Ba3MnNb2O9 (P-3m1): calculated and measured properties

Lattice constant c. Measurements give 7.144 Å (diffraction) and 7.133 Å (1.5 K, neutron powder diffraction). Calculations give 7.16 Å with r²SCAN and 7.247 Å with PBE+U.

Density. In the lab it is 6.337 g/cm³ (perovskite, theoretical density from lattice constants). Calculations give 6.27 g/cm³ with r2SCAN+U, 6.29 g/cm³ with r²SCAN and 6.18 g/cm³ with PBE.

Net moment. Experiment gives 0.3267 μB (saturation moment per atom, polycrystal, in a saturating field, 1.5 K, dc magnetization up to 35 T). Calculations give 0 μB/atom with r2SCAN+U, 0 μB/atom with r²SCAN, 0 μB/atom with PBE and 0.333 μB/atom with PBE+U.

Static dielectric constant. Measurements give 33.14 (polycrystal, 5 K, capacitance bridge) and 39 (perovskite, ceramic, 9.3 GHz). Calculations give 58 with r2SCAN+U and HSE06.

Volume. Measurements give 13.93 Å³/atom (diffraction). Calculations give 14.54 Å³/atom with PBE+U, 14.27 Å³/atom with PBE, 14.07 Å³/atom with r2SCAN+U and 14.02 Å³/atom with r²SCAN.

Lattice constant a. Measurements give 5.804 Å (1.5 K, neutron powder diffraction) and 5.812 Å (diffraction). Calculations give 5.894 Å with PBE+U and 5.824 Å with r²SCAN.